First-principles data

According to HSE06@PBE, lithium metaarsenite (P4mm) has a computed band gap of 2.09 eV. In the lab, ZrSSe (P-3m1) shows a band gap of 1.46 eV (single crystal, n-type, approximate). At the GW (G0W0 from PBEsol) level, ZrSSe (P3m1) shows a computed band gap of 1.07 eV. According to DFT-r2SCAN, PtSi5C5Sn (P3m1) has a computed band gap of 0.00 eV. According to DFT-r2SCAN, Re₂AgIn (P4/mmm) (at the lattice parameters of Re₂AgAl) has a computed band gap of 0.00 eV. At the DFT-r2SCAN level, Hf₃O₈ (Cmmm) shows a computed band gap of 0.00 eV. At the PBE+U+D3(BJ) level, InAgO (Cmme) shows a computed band gap of 0.00 eV. At the DFT-PBEsol level, Ti₄NbN₅ (R3̄m) (at the lattice parameters of Hf₄NbN₅) shows a computed band gap of 0.00 eV. In experiments on unstrained InGaP2 (alloy, F-43m), the band gap is 1.9 eV (295 K). According to GW (G0W0 from LDA), InGaP2 (P3m1) (+1.2% biaxial strain in the (0001) plane) has a computed band gap of 1.14 eV. In experiments on GeS0.25Se0.75 (alloy, Pnma), the band gap is 1.27 eV (nanostructure, diffuse reflectance). According to DFT-HSE06, ordered GeS₀.₂₅Se₀.₇₅ (Pm) has a computed band gap of 1.31 eV. According to GFN1-xTB (tight binding), GeSi2N4 (Pm) (+0.75% biaxial strain in the (100) plane) has a computed band gap of 3.89 eV. According to DFT-PBE, Pb₂SnTi₃O₉ (P4/mmm) (at 8 gigapascals) has a computed band gap of 1.27 eV. According to TASK, CaCdAsI (Pmm2) has a computed band gap of 2.25 eV.